[r²SCAN] cubic perovskite KTaO3, uniaxial [111] strain of +2%: V/N = 12.8 Å^3/atom; vs lab value: unstrained KTaO3 (Pm-3m): volume 12.69 Å³/atom (298 K, diffraction)
[optB88-vdW] Li2SnF6 (P-31m): V/N = 11.0 Å^3/atom
[r²SCAN] CsRbOsO2F4 (Cm): ρ = 5.376 g cm⁻³, mean distance to the closest neighbouring atom = 2.139 Å, lattice constant a = 10.42 Å, lattice parameter b = 6.255 Å, lattice parameter c = 4.895 Å, interaxial angle β in the conventional cell = 90.64 degrees
[r²SCAN+rVV10] ZnGeO3 ilmenite: V/N = 9.8 Å^3/atom